Computed values

compound  space group  system  theory  remark  result  observed
YScTa2Ir4Sb4  Pm, monoclinic  (1+1) SL  HSE06  -  calculated VBM–CBM gap 1.40 eV  -
CdHgAs4  F222, orthorhombic  -  HSE06  doubtful  calculated VBM–CBM gap 0.25 eV  -
Eu4Bi2O  I4/mmm, tetragonal  -  TASK  -  magnetic moment 4.00 μB per atom  -
rocksalt silver monobromide  Fm-3m, cubic  -  PBEsol  -  static relative permittivity 13.5  static permittivity 13.1 (at 2 MHz)
NiSi2  Fm-3m  -  SevenNet-0 (machine-learned potential)  -  bulk modulus B 149 GPa  -
Nb5Mn  Cmmm  -  PBEsol+DMFT  -  largest paramagnetic-state d-shell local moment at long times 0.419 μB; max. d-shell μ_inst 2.052 μB; effective mass enhancement 1.192  -
HfW2N  P4/nmm  -  TPSS  -  DOS near EF (about ±0.4 eV) 0.482 states/eV per atom  -
Ga4PN2Sb  I-4, tetragonal  -  r2SCAN  -  D_calc 5.661 g/cm3; avg. NN distance rNN 2.127 Å; a 5.184 Å; c-axis lattice parameter 10.03 Å; average distance between Ga and its 2 nearest neighbours 2.018 Å  -
VCrGaC  P-3m1, trigonal  -  PET-OMat-S (machine-learned potential)  -  bulk modulus B 163 GPa  -
Ag2B  P63/mmc, hexagonal  -  vdW-DF3-opt1  -  ΔHf 0.72 eV per atom  -
δ1-molybdenum mononitride  -  -  PBEsol+DMFT  -  largest paramagnetic-state d-shell local moment at long times 0.119 μB; max. d-shell μ_inst 1.700 μB; effective mass enhancement 1.112  -
Mo2RuPtSi2  Pmc21, orthorhombic  (1+1) SL  PET-MAD-S 1.6 (machine-learned potential)  -  ΔHf -0.45 eV per atom  -
LiLa2AuO2TeS  Pm  2 + 2 superlattice  PBEsol  -  me* 0.34 mₑ  -
VMoSe2Te2  P3m1, trigonal  -  MVS  -  magnetic moment 0.17 μB per atom  -
manganese tungsten oxide  P2/c, monoclinic  -  mTASK  not the ground state  magnetic moment 0.83 μB per atom  -
rutile tungsten(IV) oxide  P42/mnm, tetragonal  -  SCAN  -  calculated VBM–CBM gap 0.00 eV  -
rock-salt KCl  Fm-3m  -  PBEsol  -  mean atomic volume 30.4 Å3/atom  volume 31.08 Å³/atom (298 K, diffraction)
Y4C2SeS  R3m, rhombohedral  (1+1) SL  B3PW91  -  calculated VBM–CBM gap 1.44 eV  -
MoRh2Ga  I4/mmm, tetragonal  -  PBEsol  -  a 3.859 Å; c-axis lattice parameter 7.511 Å; D_calc 11.03 g/cm3; avg. NN distance rNN 2.692 Å; average distance between Rh and its 12 nearest neighbours 2.705 Å  -
lutetium oxide bromide  -  two-dimensional structure, bilayer, 180° twist, Br on top of O  mBEEF  -  IP 7.78 eV  -
Ca2MgH6  P-3m1, trigonal  -  PBEsol  -  bulk modulus B 55 GPa  -
FeCoPd3  R3m  -  r2SCAN  -  magnetic moment 1.19 μB per atom  -
InSb2Te4  -  two-dimensional structure, bilayer, one layer rotated by 180°, Te directly above Te  optPBE-vdW  -  WF 4.91 eV  -
body-centered cubic molybdenum  -  -  WC  -  mean atomic volume 15.5 Å3/atom  volume 15.57 Å³/atom (diffraction)
Cd4S2SeTe  I-4, tetragonal  -  SevenNet-0 (machine-learned potential)  -  VRH shear modulus G 11.83 GPa; Young's modulus (Voigt–Reuss–Hill average) 32.45 GPa; c11 52.86 GPa; c12 37.59 GPa; c13 37.23 GPa; c33 47.90 GPa  -
Ca2Mg2TaNbN6  C2, monoclinic  (1+1) SL  PET-MAD-S 1.6 (machine-learned potential)  -  mean atomic volume 14.0 Å3/atom  -
Ti2GaC MAX phase  P63/mmc, hexagonal  -  MVS  -  calculated VBM–CBM gap 0.00 eV  -
CoPdNi2  R-3m  -  SevenNet-l3i5 (machine-learned potential)  -  ΔHf 0.05 eV per atom  -
Y2H2ClI3  P3m1, trigonal  -  HSE06+D3  -  mh* (harmonic average over directions) 1.088 mₑ  -
Hf3Si  Pm-3n, cubic  -  LDA  doubtful: it includes the strain energy of another functional's geometry  ΔHf -0.29 eV per atom  -
Mg2La3Ga  Cmmm, orthorhombic  -  SevenNet-l3i5 (machine-learned potential)  -  ΔHf -0.28 eV per atom  -
TiCoB3  Cmcm, orthorhombic  -  PBEsol  -  mean atomic volume 8.1 Å3/atom  -